1. CuZnS4 (001) (P21/c, no. 14), film 5.9 angstroms in thickness: DFT-PBE surface energy σ 0.14 J m-2
2. InGaAlSb3 (P3m1, no. 156), Pb substitutional on In (PbIn), ε_biaxial = +1%, strain plane (0001) in the ordered-cell basis, doping level 1/4: DFT-PBE calculated occupied-unoccupied gap 0.000 eV
3. anti-CdI2-type Ti2O (P-3m1), (11-20) surface, 7.4 Å film: MACE-MPA-0 (machine-learned potential) surface energy σ 1.83 J m-2
4. PdNiSi2 (P21, no. 4): PET-OMat-S (machine-learned potential) bulk modulus B_0 157 GPa
5. Sn2S3Se (Pmc21, no. 26), Bi substitutional on Se (BiSe), site fraction 1/4: DFT (r2SCAN) (remark: doubtful: it includes the strain energy of another functional's geometry) substitution energy E_sub 1.94 eV
6. Ge3SiO8 (C2, no. 5), Sb substitutional on Ge (SbGe) (site 2 of 2), site fraction 1/6: DFT-PBEsol total spin magnetic moment of the cell 1 μB, largest single-site spin moment (m_max) 0.211 μB
7. MgZnO2 (R-3m, no. 166), neutral vacant O site (VO), 28 atoms/cell: DFT-PBEsol average outward movement of the atoms coordinating the defect site -0.072 Å, maximum displacement of a host atom from its unrelaxed position 0.240 Å
8. SnHf2SiO8 (Imm2, no. 44), neutral vacant Hf site (VHf) (site 2 of 2), 24 atoms/cell: DFT-PBE total spin magnetic moment of the cell 3.953 μB, largest single-site spin moment (m_max) 0.375 μB
9. La4Ti3O12 (R-3, no. 148), neutral vacant La site (VLa) (6-fold site), 38 atoms/cell: DFT-PBE total spin magnetic moment of the cell 3 μB, largest single-site spin moment (m_max) 0.445 μB
10. InGaN2 (P3m1, no. 156), Cd substitutional on Ga (CdGa) (site 3 of 3), site fraction 1/9: DFT-PBEsol (remark: doubtful) total spin magnetic moment of the cell 0.003 μB, largest single-site spin moment (m_max) 0.000 μB
11. MgGeFe4O8 (F-43m, no. 216): optB86b-vdW+U DOS within ~0.4 eV of E_F 0.315 states/eV per atom, spin polarization around the Fermi energy -99.95 %, largest single-site spin moment (m_max) 4.057 μB
12. ZrTi3N4 (010) (C2/m, no. 12), film 4.6 angstroms in thickness: DFT-PBE surface energy σ 2.71 J m-2
13. wurtzite indium phosphide (10-10), film 14.6 angstroms in thickness: PET-OMAD-S (machine-learned potential) surface energy σ 0.61 J m-2; vs experimental value: InP (F-43m): surface energy = 0.86 J/m² ((110) face, fracture surface energy)
14. LaCu2 (P6/mmm, no. 191): DFT-PBEsol DOS within ~0.4 eV of E_F 0.641 states/eV per atom
15. Cd2ZnTe3 (100) (I-4m2, no. 119), film 4.6 angstroms in thickness: DFT-PBE surface energy σ 0.17 J m-2
16. MgScPtSi (10-10) (P63mc, no. 186), film 11.2 angstroms in thickness: DFT (LDA) E_vac − E_F 2.81 eV
17. Zr4AlPb (11-20) (P-6m2, no. 187), film 7.5 angstroms in thickness: DFT-PBE E_vac − E_F 3.78 eV
18. In2Al3As2Sb3 (Cm, no. 8), neutral vacant Al site (VAl) (site 1 of 3), 30 atoms/cell: DFT (r2SCAN) average outward movement of the atoms coordinating the defect site -0.212 Å, maximum displacement of a host atom from its unrelaxed position 0.338 Å
19. barium monosilicide (001) (Cmcm, no. 63), film 8.3 angstroms in thickness: SCAN calculated band-gap energy 0.00 eV
20. alpha-silicon nitride: B3LYP calculated largest energy gap near the Fermi level 6.606 eV, calculated occupied-unoccupied gap 6.606 eV; vs experimental value: optical gap = 5.6 eV (powder, diffuse reflectance edge)
21. Al2NP (11-20) (P3m1, no. 156), film 8.7 angstroms in thickness: DFT-PBE electron affinity 3.96 eV
22. LuAu2In (110) (Fm-3m, no. 225), film 4.9 angstroms in thickness: DFT-PBE surface energy σ 0.79 J m-2
23. ZnAl2 (P-3m1, no. 164), biaxial ε_∥ = -3% in (0001) ∥ {111}_cubic: DFT (LDA) DOS within ~0.4 eV of E_F 0.339 states/eV per atom
24. Al2PAs (R3m, no. 160), biaxial ε_∥ = +1% in (0001) ∥ {111}_cubic: DFT-PBEsol a-axis lattice constant 3.981 Å, lattice constant c 19.21 Å